PBEsol predicts that the (001) surface of KI [Fm-3m] (7.0 Å film) has a conduction band minimum below the vacuum level of 1.72 eV. When KI (Fm-3m) is measured, the electron affinity is 1.2 eV. PBE+D3(BJ) gives a sheet of WMoS₂Se₂ [Pm] (layer count 1) (remark: doubtful) a conduction band minimum below the vacuum level of 4.23 eV. PBEsol gives the (10-10) surface of hexagonal-diamond Ge [P63/mmc] (10.4 Å film, hydrogen-capped) a conduction band minimum below the vacuum level of 3.63 eV. vdW-DF-cx gives the (010) surface of AlTaN2O [Cc] (9.2 Å film) a conduction band minimum below the vacuum level of 3.57 eV. r²SCAN predicts that the (112̄0) facet of wurtzite InSb (film 4.6 angstroms in thickness) has a conduction band minimum below the vacuum level of 3.61 eV. In the lab, InSb (cubic, F-43m) shows an electron affinity of 4.59 eV. PBEsol gives the (0 1 0) facet of PbSnS₂ [Amm2] (film 10.2 angstroms in thickness) a conduction band minimum below the vacuum level of 3.99 eV. PBE+D3 gives the (112̄0) facet of Zn₂SSe [P3m1] (film 7.8 angstroms in thickness) a conduction band minimum below the vacuum level of 3.50 eV. PBE predicts that the (1 0 0) facet of SrSbBr [Fdd2] (film 4.9 angstroms in thickness) (remark: doubtful: the cells may differ in a second way, such as a distortion that only some of them made, so their differences needn't come from the stated change) has a conduction band minimum below the vacuum level of 3.61 eV. PBE gives the (0001) surface of α-quartz SiO2 [P3221] (9.2 Å film) a conduction band minimum below the vacuum level of 4.77 eV. Experiment gives SiO2 (amorphous) an electron affinity of 0.9 eV (300 K, approximate). PBE gives the (112̄0) facet of Ga₃Al₂As₂Sb₃ [R3m] (film 8.5 angstroms in thickness) a conduction band minimum below the vacuum level of 3.97 eV. rVV10 predicts that the (111) surface of fluorite CdF2 [Fm-3m] (12.5 Å film) has a conduction band minimum below the vacuum level of 5.38 eV. When CdF2 (fluorite, Fm-3m) is measured, the electron affinity is 4 eV (single crystal, photoemission yield). PBEsol+D3(BJ) gives the (101̄0) facet of WZ AlAs (film 10.4 angstroms in thickness) a conduction band minimum below the vacuum level of 3.77 eV. As measured, AlAs (F-43m) has an electron affinity of 3.5 eV (300 K). r2SCAN+D4 gives a sheet of Bi3SbTe6 [Cm] (1 layer) (remark: doubtful) a conduction band minimum below the vacuum level of 4.32 eV. HSE06 gives a sheet of InSb₂Se₄Br a conduction band minimum below the vacuum level of 4.24 eV. vdW-DF-C09 predicts that the (1 1 1) facet of cuprite (Cu₂O) (film 9.8 angstroms in thickness) has a conduction band minimum below the vacuum level of 4.43 eV. Experimentally, Cu2O (cuprite, Pn-3m) has an electron affinity of 3.2 eV. PBE gives the (0 1 0) facet of GeSi₂N₄ [P2₁/m] (film 7.4 angstroms in thickness) a conduction band minimum below the vacuum level of 4.83 eV.